First-principles data

LAK gives a neutral missing Ge atom (site 4 of 4) in triclinic ordered Ge$_{0.8}$Si$_{0.2}$ (space group P$\bar{1}$) (30-atom supercell, Ge-rich conditions) (remark: doubtful: it includes the strain energy of another functional's geometry) a defect formation energy of 3.26 eV.

GGA-PBE predicts that Cl at a substitutional site in orthorhombic selenium (space group Pbam) (1-in-32 replacement) (remark: doubtful) has a lattice constant a of 4.537 Å and a lattice constant b of 8.552 Å.

rSCAN gives Ca incorporated on the Cd sublattice in β-CdH$_{2}$O$_{2}$ (1-in-9 replacement) a calculated widest gap near the Fermi level of 2.419 eV and a calculated gap between filled and empty levels of 2.419 eV. As measured, CdH2O2 (P-3m1) has a band gap of 4.45 eV (nanostructure, 40 nm, optical absorption).

GGA-PBEsol gives monoclinic ordered In$_{0.5}$Ga$_{0.5}$N (space group Cm) a lattice constant a of 12.33 Å, a lattice constant b of 3.347 Å, a lattice constant c of 5.840 Å, a density of 6.621 g/cm³, a mean distance to the nearest neighbour of 1.999 Å and a mean distance from In to its 4 nearest neighbours of 2.133 Å.

GGA-PBE gives orthorhombic ordered NiSi$_{0.5}$Ge$_{0.5}$(0 1 0) surface (space group Pmc2$_{1}$) (11.3-Å-thick slab) a density of states within about 0.2 eV of the Fermi level of 0.504 states/eV per atom.

SevenNet-l3i5 (machine-learned potential) gives orthorhombic TiCoCuAl (space group Pmm2) a volume of 13.2 Å³/atom.

GGA-PBE gives hexagonal cadmium telluride(10$\bar{1}$0) surface (4.0-Å-thick slab) an ionization energy of 5.38 eV. Experimentally, CdTe (phase not stated) has an ionisation energy of 5.78 eV (photothreshold).

GGA-PBE gives the (1 0 0) facet of vanadium dioxide(R) (11.5-Å-thick slab) a density of states within about 0.2 eV of the Fermi level of 0.444 states/eV per atom, a spin polarisation near the Fermi level of 99.68 % and a largest spin moment on one atom of 0.959 μB.

HSE06@PBE gives NaBiS2 (space group R-3m) a calculated band gap of 2.13 eV. When NaBiS2 (alloy, Fm-3m) is measured, the band gap is 1.4 eV (nanostructure, optical absorption).

DFT-LDA predicts that an atomically thin sheet of trigonal InPN$_{2}$ (space group P3m1) (layer count 3) has a density of states within about 0.2 eV of the Fermi level of 0.216 states/eV per atom.

rVV10 predicts that a (110) surface slab of Co$_{2}$Pd (thickness ≈ 7 Å, indexed as {100} in the underlying cubic cell) has a density of states within about 0.2 eV of the Fermi level of 1.087 states/eV per atom, a spin polarisation near the Fermi level of -70.40 % and a largest spin moment on one atom of 1.887 μB.

r²SCAN predicts that W substituting for Ti in delta-TiH2 (space group Fm-3m) (1 in 16) has a substitution energy of 2.27 eV.